Q: What does HISS give for Mn2PtAl3 (Pmmm, no. 47) (up-up-down-down spin configuration) (remark: doubtful: it relaxed to a cell whose proportions differ from the given one's by over 8%)?
A: The mean atomic volume is 15.1 Å³ per atom.

Task: estimate the DFT-PBEsol result for HgAsSb (P3m1, no. 156) ((0001)-plane biaxial strain: -1%).
Answer: mean atomic volume 24.7 Å³ per atom

Task: estimate the DFT-r2SCAN result for BaSrCu2S2F2 (P4mm, no. 99).
Answer: mean atomic volume 17.9 Å³ per atom

Task: estimate the DFT-PBEsol result for UPb (P4/mmm, no. 123).
Answer: mean atomic volume 25.2 Å³ per atom
Measurements on UPb (I41/amd) find a volume of 27.57 Å³/atom (diffraction).

Q: What does OFR2 give for B2 IrAl?
A: The mean atomic volume is 13.4 Å³ per atom.

Task: estimate the SevenNet-l3i5 (machine-learned potential) result for La2Y3LuO9 (P3m1) (+0.8% biaxial strain in the (10-10) plane).
Answer: mean atomic volume 14.7 Å³ per atom

Q: What does DFT-PBEsol give for Ti3Pd5 (P4/mmm) (at 15 GPa)?
A: The mean atomic volume is 14.0 Å³ per atom.

Task: estimate the DFT-PBEsol result for GeSi4C2 (R3m).
Answer: mean atomic volume 14.1 Å³ per atom